GGA-PBEsol gives the (11-20) CuPt-ordered Ga0.5In0.5As surface (space group R3m) (4.2 Å thick layer) a calculated smallest direct gap of 1.719 eV. Measurements on bulk Ga0.5In0.5As (alloy, F-43m) find a band gap of 0.81 eV.
PBE+D3(BJ) gives SnO (tin(II) oxide) (space group Pmn2_1) a calculated smallest direct gap of 1.879 eV. When SnO (P4/nmm) is measured, the smallest direct gap is 2.5 eV.
PBE+D3(BJ) gives BiSb3Se3Te3 (space group Cm) (remark: doubtful: the gap is so narrow that the bands may be crossed or inverted) a calculated smallest direct gap of 0.142 eV.
HSE06@PBE predicts that the (001) surface of high-temperature clinoenstatite (MgSiO3) (space group C2/c) (7.4 Å film) has a calculated smallest direct gap of 5.064 eV. In the lab, bulk MgSiO3 (enstatite, Pbca) shows a band gap of 8.8 eV (300 K, normal-incidence specular reflectance).
HSE06@PBE predicts that the (10-10) surface of Li2HfF6 (lithium hexafluorohafnate) (space group P-31m) (17.2 Å thick layer) has a calculated smallest direct gap of 9.756 eV.
HSEsol predicts that AlY3N4 (space group R-3m) has a calculated smallest direct gap of 2.087 eV.
revTPSS gives In5P2As2Sb (space group I-4m2) (remark: doubtful: the gap is so narrow that the bands may be crossed or inverted) a calculated smallest direct gap of 0.072 eV.
HSE06@PBE predicts that Sb2SeTe2 (space group R3m) has a calculated smallest direct gap of 0.243 eV. Measurements on Sb2SeTe2 (alloy, R-3m) find a band gap of 0.38 eV (4.2 K, infrared transmission).
SCAN gives a freestanding sheet of 3R-MoSSe (space group R3m) (2 layers thick) a calculated smallest direct gap of 1.210 eV.
PBE+D3 gives a freestanding sheet of BiSbTe3 (space group C2/m) (layer count 1) a calculated smallest direct gap of 1.073 eV.
GGA-PBEsol gives a (110) film of InAs (about 9 Å thick, with P for the outermost As) a calculated smallest direct gap of 0.888 eV.
PBE0@PBE predicts that the (10-10) RhLiRb2Cl6 surface (space group P-3m1) (6.0 Å thick layer) has a calculated smallest direct gap of 4.162 eV.
HSE06@PBE predicts that the (0001) ε-diindium trisulfide surface (11.6 Å thick layer) has a calculated smallest direct gap of 1.708 eV. In experiments on bulk In2S3 (β, I41/amd), the smallest direct gap is 2.03 eV (300 K, optical).
HSE06@PBE predicts that SnGe2SeTe2 (space group P3m1) has a calculated smallest direct gap of 0.786 eV.
HSE gives CdCl2 (space group R-3m) a calculated smallest direct gap of 5.088 eV. When it is measured, the band gap is 6.4 eV (single crystal, near-normal-incidence reflectance).
PBE+D3(BJ) predicts that a sheet of 4H-SnSe2 (space group P63mc) (3 layers) has a calculated smallest direct gap of 0.764 eV. As measured, bulk SnSe2 (P-3m1) has a smallest direct gap of 1.62 eV (optical measurement).
rVV10 predicts that a freestanding sheet of β-anhydrous magnesium chloride (layer count 1) has a calculated smallest direct gap of 5.964 eV. Experiment gives bulk MgCl2 (R-3m) a band gap of 9.2 eV.
HSE06@PBE gives the (010) ordered In0.5Ga0.5N surface (space group Pmc2_1) (17.5 Å thick layer) a calculated smallest direct gap of 1.445 eV. When In0.5Ga0.5N (alloy, wurtzite, P63mc) is measured, the band gap is 1.75 eV (film, 295 K, optical absorption).
PBE+D3(BJ) predicts that Sn3MgO4 (space group Amm2) has a calculated smallest direct gap of 2.022 eV.
PBE+D3(BJ) predicts that a sheet of Bi3SbSe3Te3 (space group Pm) (1 layer) has a calculated smallest direct gap of 0.864 eV.
revPBE+D3(BJ) gives the (11-20) CuPt-ordered Ga0.5Al0.5As surface (6.0 Å thick layer) a calculated smallest direct gap of 0.465 eV.
GGA-PBE predicts that a (11-20) film of GaAlN2 (about 8 Å thick, with In for the outermost Ga) has a calculated smallest direct gap of 1.328 eV.
r²SCAN gives a freestanding sheet of ordered InTe0.5Se0.5 (space group R3m) (2 layers thick) a calculated smallest direct gap of 1.219 eV.
GGA-PBE gives a freestanding sheet of InSbTe3 (space group R3m) (layer count 1) a calculated smallest direct gap of 1.044 eV.
r2SCAN+D3(BJ) gives the (001) rock-salt caesium chloride surface (10.4 Å thick layer) a calculated smallest direct gap of 5.463 eV. Experimentally, bulk CsCl (CsCl type, Pm-3m) has a band gap of 8.3 eV (mostly low-temperature values).
r²SCAN gives the (11-20) PtK2C2 surface (space group P-3m1) (7.8 Å thick layer) a calculated smallest direct gap of 0.463 eV.
GGA-PBE gives the (111) alpha-germanium surface (19.7-Å-thick slab passivated with hydrogen) a calculated smallest direct gap of 0.349 eV.
r2SCAN+D3(BJ)-ATM predicts that the (11-20) surface of Ca2NCl (calcium nitride chloride) (space group R-3m) (10.9 Å thick layer) has a calculated smallest direct gap of 1.678 eV.
AM05 gives the (11-20) CuPt-ordered In0.5Ga0.5Sb surface (11.4 Å thick layer) a calculated smallest direct gap of 0.449 eV. In the lab, bulk In0.5Ga0.5Sb (alloy, F-43m) shows a band gap of 0.43 eV.
GGA-PBE predicts that the (100) surface of ZrO2 (space group Pca21) (5.3 Å film) (remark: doubtful: the cells may differ in a second way, such as a distortion that only some of them made, so their differences needn't come from the stated change) has a calculated smallest direct gap of 3.766 eV. When bulk ZrO2 (monoclinic, P21/c) is measured, the smallest direct gap is 5.3 eV (electron energy loss spectroscopy).
HSE predicts that the (11-20) In2Y3N5 surface (space group R-3m) (3.4 Å thick layer) has a calculated smallest direct gap of 1.536 eV.
GGA-PBEsol gives the (11-20) AlBAs2 surface (space group R3m) (5.5 Å thick layer) a calculated smallest direct gap of 0.552 eV.